With evGW0@PBEsol, we obtain for InGa3Al2N6 in C222 (-2% biaxial strain in the (001) plane) a computed band gap of 3.06 eV.
Calculations on Cd3S2Te in Cm with HSE06 yield a computed band gap of 1.38 eV.
Calculations on C₂N₂O₆Se₂ in C2/c (in the C₂N₂O₆S₂ lattice) with MN15 yield a computed band gap of 6.94 eV.
With TASK, we obtain for CH₃F₂NOS in P1̄ (at a pressure of 0.5 GPa) a computed band gap of 7.49 eV.
Calculations on Eu2H3Cl in P-3m1 with HISS yield a computed band gap of 1.81 eV.
With PBEsol, we obtain for In₃Pu in P4/mmm (remark: not the ground state) a computed band gap of 0.00 eV.
Calculations on AlB₆N₇ in R3 with HSE06 yield a computed band gap of 5.35 eV.
With SG4, we obtain for zinc blende ZnTe (under +2.25% shear between [110] and [001]) a computed band gap of 1.22 eV. In the lab, unstrained ZnTe (cubic, F-43m) shows a band gap of 2.2 eV (298 K).
With HSE06, we obtain for Co4P4Se3S in R3 a computed band gap of 1.75 eV.
Calculations on SiF4 in C2/c with DD-r2SCANH yield a computed band gap of 15.45 eV.
Calculations on Pt₃Fe₅ in I4̄m2 (at a pressure of 6 GPa) with PBEsol yield a computed band gap of 0.00 eV.
With r²SCAN, we obtain for CuTlO₂ in P6₃/mmc ((0001) biaxial strain, ε∥ = +3%, ε⊥ = 0) a computed band gap of 0.00 eV.
Calculations on Zn₃AuSr₄ in Pmm2 (-3% isotropic strain within the (001) plane) with vdW-DF-C09 yield a computed band gap of 0.00 eV.
Calculations on Fe2Co2Ni5Au3 in Cm with HISS yield a computed band gap of 0.00 eV.
With LDA, we obtain for Ga₃AlS₄I₄ in Cm a computed band gap of 0.92 eV.
Calculations on tetradymite-type Sb₂SeTe₂ in R3̄m (under +3.6% shear between [11̄00] and [0001]) with HSE06+D3 yield a computed band gap of 0.26 eV. In experiments on unstrained Sb2SeTe2 (R-3m), the band gap is 0.34 eV (296 K, optical transmission).
With HSE06, we obtain for Al₄Ag₅ in Immm a computed band gap of 0.00 eV.
With r²SCAN, we obtain for Fe₃CrZr₄ in P4/mmm (in the Ti₄CrFe₃ lattice) a computed band gap of 0.00 eV.
With HSE06+D3(BJ), we obtain for SeO3 in P-421c a computed band gap of 4.36 eV.
Calculations on α-CdP₂ (-1% isotropic strain within the (100) plane) with HSE06 yield a computed band gap of 2.11 eV. In experiments on unstrained CdP2 (phase not stated), the band gap is 1.93 eV (approximate).
Calculations on InSb₂Se₄ in C2/m (47% unlike-species pairs, C2/m ordering) with optB88-vdW yield a computed band gap of 0.00 eV.
With LDA, we obtain for VCa₂O₃ in Immm a computed band gap of 0.91 eV.
With rev-vdW-DF2, we obtain for Pt₃SnS₈ in C2/m a computed band gap of 0.49 eV.
With TM, we obtain for Mn₂Ag₂NiO₆ in R3 a computed band gap of 1.16 eV.
With HSE06+D3(BJ), we obtain for Ti4SnS10 in C2/m a computed band gap of 0.94 eV.
Calculations on ordered YAs₀.₅Sb₀.₅ in P3m1 (at a pressure of 1.5 GPa) with AM05 yield a computed band gap of 0.00 eV.
With PBEsol, we obtain for TiHfCSi in Pm a computed band gap of 0.00 eV.
With r2SCAN+D3(BJ), we obtain for C4H12CuN2O6 in C2/c a computed band gap of 1.79 eV.
With SCAN, we obtain for ZnCu₂Ti in P4/mmm a computed band gap of 0.00 eV.
With HSE06, we obtain for IrHf in P4/mmm a computed band gap of 0.00 eV.
With LDA, we obtain for a 2D sheet of Sn₂TiSe₆ a computed band gap of 0.00 eV.
Calculations on Au₂Ca₂STeF₂ in P4mm with HSE06 yield a computed band gap of 0.85 eV.